Computed values

Compound & Symmetry & Case & Functional & Result & experiment \\
\hline
Rb2ThIrO6 & P63mc, hexagonal & - & HSE06 & computed lowest direct bandgap 2.06 eV & - \\
Ca3LaAs3 & R3c, rhombohedral & - & r2SCAN & formation energy -1.5 eV atom⁻¹ & - \\
Ta7Bi & Pm-3 & - & r2SCAN & average volume per atom 19 Å³ per atom & - \\
Mo5O14Cl2 & Cm, monoclinic & - & r2SCAN & theoretical density 3.96 g cm⁻³; formation energy ΔEcp relative to the most competing phases 29 meV/atom; cohesive energy 5.29 eV atom⁻¹ & - \\
SrRu2Si & P21/m, monoclinic & - & r2SCAN & average volume per atom 22 Å³ per atom & - \\
monoclinic As2Te3 & - & - & HSE06 & computed lowest direct bandgap 0.81 eV; computed energy gap including spin-orbit interaction 0.46 eV & band gap 1.0 eV (298 K), band gap 0.46 eV (alpha, monoclinic) \\
NbMoO4 & Pca21 & (210) surface & r²SCAN+U & surface energy γ 1.4 J/m² & - \\
TlBiTe2 & R-3m & start: HSE06 & G₀W₀@HSE06 with spin-orbit coupling & classification margin from one-shot GW 0.29 eV & - \\
ScAlTiO5 & P21/c, monoclinic & - & r2SCAN & computed electronic band gap 3.2 eV & - \\
IrV2O7 & P-1 & - & r²SCAN+rVV10 & maximum on-site magnetic moment 0.42 Bohr magnetons; Js 0.11 T; spin polarization ratio at the Fermi energy (absolute value) 74 %; lowest energy among non-FM spin configurations, referenced to FM 8 meV per magnetic atom & - \\
YZn2MoO6 & C2/m, monoclinic & - & r2SCAN & average volume per atom 13 Å³ per atom & - \\
Ru4C & R-3m, rhombohedral & - & r2SCAN & formation energy 0.1 eV atom⁻¹ & - \\
BaSrLaSc2AlO8 & Pc, monoclinic & - & derived from the RPA on formation and cohesion (on r²SCAN's orbitals) & RPA formation energy per O atom -6.20 eV & - \\
IrTaNbO7 & Pna21 & - & r²SCAN+rVV10 & formation energy -2.4 eV atom⁻¹ & - \\
GaAlO3 & R32, rhombohedral & - & HSE06 & computed electronic band gap 6.0 eV & GaAlO3 (alloy, R-3c): band gap 6.45 eV (film, XPS energy-loss onset) \\
W3N5 & Cm, monoclinic & - & r2SCAN & theoretical density 11.72 g cm⁻³; formation energy ΔEcp relative to the most competing phases 110 meV/atom; cohesive energy 6.40 eV atom⁻¹; Fermi-level density of states 0.06 per eV per atom & W0.6N (alloy, δ_H^IV, P63): density 10.63 g/cm³ (film, X-ray density from approximate composition) \\
Be2SbO3F & R3 & - & HSE06 & computed lowest direct bandgap 6.00 eV & - \\
zinc-blende InAs(110) slab & F-43m, cubic & - & r²SCAN+rVV10 & IP 5.1 eV & ionisation energy 5.42 eV ((110) face) \\
V2AsTe & P63/mmc, hexagonal & - & a learned potential, on a structure that the potential relaxed and DFT didn't & volume of the MLFF-optimized structure without DFT optimization 18.60 Å³ per atom; MLIP formation energy (MLIP-relaxed structure, no DFT relaxation) -0.339 eV atom⁻¹; MLIP energy above competing phases (MLIP-relaxed structure, no DFT relaxation) 193 meV/atom & - \\
Mg2NbN3 & C2/c, monoclinic & - & DD-r²SCANH with spin-orbit coupling & computed electronic band gap 2.7 eV & - \\
Ba2Au(PO4)2 & C2/m, monoclinic & - & r2SCAN & average volume per atom 17 Å³ per atom & - \\
Pa2CrSi2 & Pbam & - & r2SCAN & average volume per atom 19 Å³ per atom & - \\
Ti3Cu & Pm-3n, cubic & - & r2SCAN & formation energy -0.1 eV atom⁻¹ & - \\
LiNb3V8In4 & Pm-3m, cubic & - & r2SCAN & formation energy 0.0 eV atom⁻¹ & - \\